orthorhombic Lu3SeP2 [Immm]
functional: r2SCAN meta-GGA
K0: 95 GPa

rhombohedral SbScF6 [R-3]
functional: PET-MAD-S 1.6+D3(BJ) (machine-learned potential)
remark: doubtful: it relaxed to a cell whose proportions differ from the given one's by over 8%
K0: 19 GPa

monoclinic ZrRb2Cl2Br4 [C2/m], on the lattice of Rb2TiCl2Br4
functional: HSE06 hybrid DFT
calculated energy band gap: 3.99 eV

trigonal Rh3P3ICl5 [P31m]
functional: r²SCAN+D3(BJ)
electron effective mass: 0.51 m0

cubic Na-Ag-Sn compound Na2AgSn [F-43m]
functional: r2SCAN meta-GGA
density of electronic states g(E) within roughly 0.2 eV on either side of the Fermi level: 0.392 states/eV per atom
⟨vF⟩: 7.060 10⁵ m/s

hexagonal SiGe [P63mc], +1% biaxial strain in the (10-10) plane
functional: PBE0-1/3
minimum optical phonon frequency ω_min at the Γ point (imaginary modes negative): 70.84 cm-1

alpha-PbO2-type GeO2 [Pbcn], +3% shear strain between [010] and [100]
functional: r²SCAN+D3(BJ)-ATM
εs: 13.1
measured: unstrained GeO2 (P42/mnm): static permittivity = 14.5 (single crystal, in the basal plane, infrared reflectance)

WC-type MoN [P-6m2], +1.5% shear strain between [1-100] and [11-20]
functional: MS2
density of electronic states g(E) within roughly 0.2 eV on either side of the Fermi level: 0.546 states/eV per atom
⟨vF⟩: 6.367 10⁵ m/s

1T-PdSe2 [P-3m1], at 1 GPa
functional: DFT-LDA
density of electronic states g(E) within roughly 0.2 eV on either side of the Fermi level: 0.415 states/eV per atom
⟨vF⟩: 5.658 10⁵ m/s

monoclinic Ga2Te2S [Cc]
functional: WC
remark: doubtful: it includes the strain energy of another functional's geometry
formation energy per atom: -0.41 eV per atom

HfAuIn [Cmcm]
functional: rSCAN
density of electronic states g(E) within roughly 0.2 eV on either side of the Fermi level: 0.371 states/eV per atom

Hf3Si [I4/mmm]
functional: r2SCAN meta-GGA
cell volume per atom: 19.6 Å³ per atom

tetragonal iron phosphide Fe2P [I4/mcm]
functional: PBEsol+DMFT
calculated energy band gap: 0.00 eV
measured: Fe2P (P-62m): band gap = 0 eV (metallic, no gap)

tetragonal strontium platinum zinc nitride Sr2PtZnN [P4/mmm], on the lattice of Sr2NiZnN
functional: DFT (PBEsol)
remark: doubtful
density of electronic states g(E) within roughly 0.2 eV on either side of the Fermi level: 0.595 states/eV per atom

monoclinic scandium indium nitride ScInN2 [P2/m]
functional: HSE06 hybrid DFT
calculated direct band gap: 2.760 eV

4H hexagonal Ag, -1% biaxial strain in the (0001) plane
functional: DFT (PBEsol)
remark: without LO-TO splitting
top zone-centre optical mode: 179 cm-1